Simulation summary

We ran vdW-DF-cx on dinickel germanide (space group P6₃/mmc, No. 194) (at 10 GPa) and found that its volume is 11 Å³/atom.

We ran DFT (LDA) on cadmium chloride (space group R3̄m, No. 166) and found that its volume is 23 Å³/atom. When CdCl2 (R-3m) is measured, the volume is 24.94 Å³/atom (diffraction).

We ran DFT (PBE) on InGa₂As₃ (space group Imm2, No. 44) (+4.5% uniaxial strain along [001]) and found that its volume is 26 Å³/atom.

When Ge3N4 (space group P31c) is calculated with DFT (PBEsol), the volume is 12 Å³/atom.